Simulation summary

Compound  Space group  System  Method  Remark  Result  expt.
Cs2Pb2STe2  C2/m  -  r2SCAN meta-GGA  -  ΔHf -0.87 eV/atom  -
C20H12N4NiS8  P-1, triclinic  at 4 GPa  rVV10  -  volume per atom 10.6 Å³/atom  C20H12N4NiS8 (P-1) at ambient pressure: volume 13.13 Å³/atom (293 K, diffraction)
TaAgGa2  P4/mmm  -  DFT (PBEsol)  without LO-TO splitting  highest phonon wavenumber at q = 0 (without LO–TO splitting) 214 cm⁻¹  -
Fe1 Te3  P21/m, monoclinic  -  rev-vdW-DF2  -  N(E) within ~0.2 eV of EF 0.705 states/eV per atom  -
copper(II) chloride  -  two-dimensional structure, +2.4% uniaxial strain in its plane, at right angles to a shortest lattice vector  DFT (PBEsol)  -  magnetic moment per atom 0.31 μB per atom  -
Al3 Co3 Nb2  P4mm, tetragonal  -  r2SCAN meta-GGA  -  volume per atom 13.6 Å³/atom  -
hexagonal iron germanide  -  +2.4% uniaxial strain along [11-20]  DFT (PBEsol)  -  calculated electronic band gap 0.00 eV  unstrained FeGe (hexagonal kagome (CoSn type), P6/mmm): band gap 0 eV (metallic, no gap)
Ag4 In4 S3 Se5  P1, triclinic  -  r2SCAN meta-GGA  -  calculated electronic band gap 0.69 eV  -
Hg1 Pb5 Se3 Te3  P3m1, trigonal  -  MACE-MPA-0 (machine-learned potential)  -  ΔHf -0.41 eV/atom  -
Co2 Ge1 Pd2 Si1  P4mm, tetragonal  -  SevenNet-l3i5 (machine-learned potential)  -  volume per atom 14.0 Å³/atom  -
Sb4 Sc2 Zn1  P-4m2, tetragonal  +1.6% biaxial strain in the (001) plane  r2SCAN meta-GGA  doubtful  energy relative to the unstrained structure 4.405 meV/atom  -
BaZn2Si  P63/mmc  -  r2SCAN meta-GGA  doubtful  volume per atom 23.5 Å³/atom  -
Cr3 Ta5  P4/mmm, tetragonal  -  PET-OMat-S (machine-learned potential)  -  elastic constant C44 42.82 GPa; Poisson's ratio from the Hill-averaged bulk and shear moduli 0.371; longitudinal wave velocity of the polycrystalline aggregate 4.502 km s⁻¹; polycrystalline transverse sound velocity 2.035 km s⁻¹; Debye temperature derived from elastic moduli 272.8 K  -
Ir1 Mn1 O4  P2/m, monoclinic  +1% biaxial strain in the (100) plane  r2SCAN meta-GGA  doubtful  magnetic moment per atom 0.34 μB per atom  -
ordered Sn0.5Ge0.125Si0.375  Cm, monoclinic  +0.8% biaxial strain in the (001) plane  SevenNet-0 (machine-learned potential)  -  energy relative to the unstrained structure 0.619 meV/atom; average in-plane stress (tensile positive) 0.443 GPa  -
ScNi4Li  F-43m  -  SevenNet-l3i5 (machine-learned potential)  without LO-TO splitting  highest phonon wavenumber at q = 0 (without LO–TO splitting) 352 cm⁻¹  -
Al7 Co1 Mo1 Ta2  Cm, monoclinic  -  PET-OMat-S (machine-learned potential)  -  Hill-averaged shear modulus GH 73.73 GPa; isotropic Young's modulus in the Voigt–Reuss–Hill (VRH) scheme 187.8 GPa; Poisson's ratio from the Hill-averaged bulk and shear moduli 0.274; longitudinal wave velocity of the polycrystalline aggregate 5.838 km s⁻¹; polycrystalline transverse sound velocity 3.259 km s⁻¹; Debye temperature derived from elastic moduli 434.7 K  -
Pb5SnSe6  P-3m1  +3% uniaxial strain along [0001]  DFT (PBEsol)  -  calculated electronic band gap 0.00 eV  -
TiNbZrS3Se3  R3  -  HSE06+D3(BJ)  -  calculated electronic band gap 0.00 eV  -
LaFeO3  R-3c  -  r2SCAN meta-GGA  doubtful  ΔHf -2.76 eV/atom  LaFeO3 (Pnma): formation enthalpy -1351 kJ/mol (compiled experimental thermochemistry)
V8 Zn1  I4/mmm, tetragonal  +1% uniaxial strain along [100], other dimensions held  DFT (PBEsol)  -  energy relative to the unstrained structure 0.651 meV/atom; tension-positive uniaxial stress 2.032 GPa  -
Cd3 Hg2 Se4 Te1  Imm2, orthorhombic  -  DFT (PBEsol)  -  volume per atom 29.7 Å³/atom  -
Bi2 Cu1 Na1 O2 Se2  P-4m2, tetragonal  -  HSE06 hybrid DFT  -  volume per atom 18.5 Å³/atom  -
C2 Cl16 Si6  P-1, triclinic  at 4.5 GPa  HSE06+D3(BJ)  -  calculated min. direct gap 5.757 eV  -
Rh2 Ta1  Pnma, orthorhombic  -  PET-OMat-S (machine-learned potential)  -  ΔHf -0.58 eV/atom  -
Sb2 Se1 Te2  Immm, orthorhombic  -  DFT (PBEsol)  doubtful  589 nm refractive index 3.615  -
In4GaB2Sb7  Imm2  -  DFT-LDA  doubtful: it includes the strain energy of another functional's geometry  ΔHf 0.17 eV/atom  -
Ag2 Al1 Au1  P4/mmm, tetragonal  -  DFT (PBEsol)  -  Debye temperature derived from elastic moduli 222.6 K  -
Co1 Fe3 Mo2  P63/mmc, hexagonal  -  DFT (PBEsol)  -  N(E) within ~0.4 eV of EF 1.249 states/eV per atom; spin polarisation of the electronic states near the Fermi level 14.27 %; maximum local spin moment 1.122 Bohr magnetons  -
Fe3CoSi4  R3  -  PET-OMat-S (machine-learned potential)  -  ΔHf -0.53 eV/atom  -
beta-tetrathiafulvalene (C6H4S4)  -  -  DSH  -  calculated electronic band gap 3.87 eV  -
Ca2 Nb1 O6 Sc1  Fm-3m, cubic  -  DFT (PBEsol)  -  calculated electronic band gap 2.76 eV  -